Simulation summary

At the Stillinger-Weber (force field) level, trigonal CdS<sub>3</sub>TeZn<sub>3</sub> [P3m1, trigonal] shows a softest optical mode frequency at q = 0 (negative if unstable) of 53.10 cm^-1.
At the DFT (LDA) level, trigonal C<sub>3</sub>Cr<sub>2</sub>Nb<sub>2</sub>Si [P3m1, trigonal] shows a magnetic moment of 0.13 μB per atom.
According to DFT-r2SCAN, monoclinic Ge<sub>7</sub>Ni<sub>6</sub>Pd<sub>2</sub>Si [Pm, monoclinic] (-0.5% biaxial strain in the (001) plane) has a d<sub>max</sub> from Ni to its first coordination shell of 2.884 angstrom and an out-of-plane strain ε<sub>⊥</sub> for the (001) orientation of 0.548 %.
When ZnO (P63mc) is measured, the highest zone-centre phonon is 552 cm⁻¹ (the silent B1 mode, at 10 K, by inelastic neutron scattering, on a single crystal). At the PET-OMat-S (machine-learned potential) level, ZnO [F-43m] (-1.5% biaxial strain in the (110) plane) (remark: without LO-TO splitting) shows an ω<sub>max</sub>(Γ) of 377 cm^-1.
At the optB88-vdW level, 1T-hafnium disulfide [P-3m1, trigonal] shows a V/N of 22.1 Å^3/atom.
Experimentally, Mg0.25Zn0.75O (alloy, wurtzite, P63mc) has a band gap of 3.8 eV (film, 300 K, optical absorption). At the PBE0@PBE level, monoclinic ordered Mg<sub>0.25</sub>Zn<sub>0.75</sub>O [Pm, monoclinic] (+0.75% shear strain between [001] and [100]) shows a calculated bandgap of 3.85 eV.
In the lab, unstrained BaTiO3 (P4mm) shows an electron mass of 6.5 m_e. According to DFT-r2SCAN, tetragonal barium titanate [P4mm, tetragonal] (-1% uniaxial strain along [100]) (remark: doubtful) has an electron effective mass m* of 0.67 m₀.
When unstrained Ba2YNbO6 (Fm-3m) is measured, the band gap is 3.8 eV (powder, diffuse reflectance). At the DFT-PBE level, cubic Ba<sub>2</sub>YNbO<sub>6</sub> (BYNO) [Fm-3m, cubic] (+1.5% biaxial strain in the (001) plane) shows a calculated bandgap of 2.90 eV.
According to PBE0@PBE, monoclinic SiBr<sub>4</sub> (silicon tetrabromide) [P2<sub>1</sub>/c, monoclinic] has a calculated E<sub>g</sub> (direct) of 6.231 eV.
At the GW (G₀W₀@PBEsol) level, monoclinic MoS<sub>2</sub>Te<sub>2</sub>W [Cm, monoclinic] shows a calculated E<sub>g</sub> (direct) of 1.468 eV.
According to PET-OMat-S (machine-learned potential), trigonal ordered Ge<sub>0.625</sub>Sn<sub>0.375</sub> [P3m1, trigonal] has a formation enthalpy of 0.04 eV per atom.
According to EAM (force field), tetragonal Ag<sub>2</sub>Cu<sub>4</sub>NiPt [P4/mmm, tetragonal] has a V/N of 13.6 Å^3/atom.